Computed values

| Crystal | Space group | Case | Theory | Remark | Result | experimental value |
|---|---|---|---|---|---|---|
| tetragonal BaNi2As2 | - | +2% uniaxial strain along [001] | DFT (PBE) | - | DOS at the Fermi level 0.793 states/eV per atom; E(ε) − E(0) 0.832 meV per atom; axial stress under uniaxial loading (tensile positive) 0.664 GPa | - |
| PbCdSSe | R3m | at 4 GPa | DFT (PBEsol) | - | directional harmonic mean hole mass ⟨1/mh*⟩⁻¹ 0.396 m_e | - |
| zincblende ZnS | - | +2.4% biaxial strain in the (001) plane | DFT (PBE) | without LO-TO splitting | highest phonon wavenumber at q = 0 (without LO–TO splitting) 252 cm-1 | unstrained ZnS (F-43m): highest zone-centre phonon = 277.5 cm⁻¹ (16 K, Raman scattering) |
| CsYHgSe3 | Cmcm | +2% biaxial strain in the (001) plane | DFT-LDA | - | directional harmonic mean hole mass ⟨1/mh*⟩⁻¹ 0.374 m_e; E(ε) − E(0) 4.759 meV per atom; mean biaxial stress (tension positive) 1.248 GPa | - |
| cubic BaTiO3 | Pm-3m | -3% biaxial strain in the (111) plane | PET-MAD-S 1.6 (machine-learned potential) | - | E(ε) − E(0) 28.87 meV per atom; mean biaxial stress (tension positive) -12.66 GPa | - |
| NbPO5 | P4/nmm | started as P4/nmm | rSCAN | doubtful: it includes the strain energy of another functional's geometry | formation energy -2.76 eV per atom | - |
| Pb2AlBiO6 | Fm-3m | at 6 GPa | r2SCAN meta-GGA | - | a-axis lattice constant 7.907 Å; mass per unit volume 10.03 g cm⁻³; average nearest-neighbor distance 2.088 Å; average of the 12 shortest interatomic distances from the Pb site 2.797 Å | - |
| Ba4Ti2PtO10 | Cmce | +3% uniaxial strain along [010] | DFT (PBE) | doubtful | conduction-band effective mass 1.42 m_e | - |